DFT results

## VSn3S8, isolated sheet
PBE results
remark: doubtful
WF: 6.0 eV

## ordered Ta0.5Nb0.5As (No. 44)
r²SCAN results
cell parameter a: 3.441 angstrom
cell parameter along the b axis: 3.458 angstrom
unit cell dimension c: 11.75 angstrom
crystallographic density Dx: 10.06 g/cc
mean nearest-neighbor separation: 2.617 angstrom
smallest first-neighbour distance of arsenic: 2.616 angstrom

## ordered Ta0.5Nb0.5P (No. 187)
PET-OMat-S (machine-learned potential) results
formation energy: -0.5 eV per atom

## MnFe2Pt (No. 25), under biaxial strain of +1% in the (100) plane
PBE results
distance from iron to the furthest atom in its first coordination sphere: 3.053 angstrom

## MgZnO2 (Cmmm), +0.8% biaxial strain in the (001) plane
PET-OMAD-S (machine-learned potential) results
remark: without LO-TO splitting
highest-frequency Γ mode without LO–TO splitting: 575 cm-1

## half-Heusler HfPtGe
PBEsol results
formation energy: -1.0 eV per atom

## delafossite CuRhO2, -1.6% uniaxial strain parallel to [1-100]
GLLB-SC results
remark: doubtful
directionally averaged hole effective mass (harmonic mean): 2.090 mₑ

## ordered Hf0.25Zr0.25Ti0.5O2 (No. 8)
SevenNet-l3i5 (machine-learned potential) results
average volume per atom: 14 Å^3/atom

## ordered YSc0.5Al0.25In0.25N2 (No. 6)
PBE results
average volume per atom: 13 Å^3/atom

## LiGaO2 (No. 99)
optB86b-vdW+U results
remark: doubtful
density of states within about 0.2 eV of the Fermi energy: 0.024 states/eV per atom

## 4H-CdTe
revPBE+D3 results
computed direct gap Eg,dir: 0.882 eV
experiment: CdTe (F-43m): band gap 1.4 eV (p-type electrode)

## Cu6In3Al2GaO12 (No. 162), under biaxial strain of +2% in the (0001) plane
PET-OMat-S (machine-learned potential) results
average volume per atom: 13 Å^3/atom

## RbZn4As3 (No. 123), under biaxial strain of +1.5% in the (001) plane
LDA results
elastic strain energy: 2.387 meV per atom
average in-plane stress (tensile positive): 1.349 GPa

## ordered In0.5Al0.5Sb (No. 160), keeping the GaAlSb2 lattice
HSE06 results
computed direct gap Eg,dir: 1.497 eV

## WVC2 (No. 25)
PBEsol results
density of states within about 0.2 eV of the Fermi energy: 0.720 states/eV per atom
average vF: 3.042 10⁵ m/s

## zinc-blende GaN (F-43m)
PBE results
computed direct gap Eg,dir: 1.543 eV
experiment: band gap 3.3 eV (zincblende, low temperature)

## TaWMo2N2 (P21/m), -3% uniaxial strain along [100]
PBEsol results
average volume per atom: 12 Å^3/atom

## InSb (P63mc), on the lattice of GaSb
B3LYP results
computed direct gap Eg,dir: 1.593 eV
experiment: unstrained InSb (F-43m): band gap 0.16 eV

## H4CoO2Cl2 (Immm)
AM05 results
remark: doubtful: the cell's symmetry or starting geometry may have kept it from a lower structure
average volume per atom: 13 Å^3/atom
experiment: H4CoO2Cl2 (C2/m): volume 12.24 Å³/atom (298 K, diffraction)

## Ag3Cu2In (No. 187), under biaxial strain of -1.5% in the (0001) plane
PBE results
cell parameter a: 2.921 angstrom
unit cell dimension c: 13.54 angstrom
crystallographic density Dx: 9.382 g/cc
mean nearest-neighbor separation: 2.765 angstrom
smallest first-neighbour distance of indium: 2.789 angstrom
distance from indium to the furthest atom in its first coordination sphere: 2.921 angstrom

## GaNbO4 (No. 26), shear strain of +2.25% between the [100] and [010] directions
HSE06@PBE results
computed bandgap energy: 4.3 eV

## ordered AlP0.75As0.25 (No. 38), (001)-plane biaxial strain: +2%, cell clamped out of plane
LDA results
directionally averaged hole effective mass (harmonic mean): 0.277 mₑ

## AgCrSeTe (No. 160), at 2 GPa
LDA results
computed bandgap energy: 0.0 eV

## ordered Sc0.5Ga0.5N (No. 123)
LDA results
K0: 222 GPa

## ordered Mg0.625Zn0.375O (No. 160)
SevenNet-0 (machine-learned potential) results
average volume per atom: 10 Å^3/atom

## Cd3MgZn2O6 (No. 157)
LDA results
computed direct gap Eg,dir: 0.306 eV

## Rb2NiZn3F10 (No. 2)
PBE+U results
computed band gap on the k-point mesh, which may exceed the true gap (0 if below 0.1 eV): 3.41 eV

## Pb2SnNb3O9 (P4/mmm), +1.5% shear strain between [001] and [100]
PET-MAD-S 1.6 (machine-learned potential) results
elastic strain energy: 0.478 meV per atom
σ_shear: 0.732 GPa

## Al2TaVO8 (Cm)
PBEsol results
remark: doubtful
average electron effective mass: 3.25 mₑ

## CaF2 (No. 225)
SCAN results
arithmetic mean of the Voigt and Reuss shear moduli: 45.26 GPa
VRH-averaged elastic modulus E: 117.3 GPa
second-order elastic constant C11: 176.3 GPa
second-order elastic constant C12: 55.59 GPa
second-order elastic constant C44: 37.28 GPa
experiment: shear modulus 42.7 GPa, Young's modulus 110 GPa, C11 164 GPa (cubic, single crystal, 298 K), C12 46 GPa (293 K), C44 34.7 GPa (fluorite, single crystal, 293 K, ultrasonic)

## RuNiAl3 (No. 107), at 5 GPa
rSCAN results
computed bandgap energy: 0.0 eV

## ordered Sn0.5Si0.5O2 (No. 164)
rigid-ion Morse (force field) results
average volume per atom: 22 Å^3/atom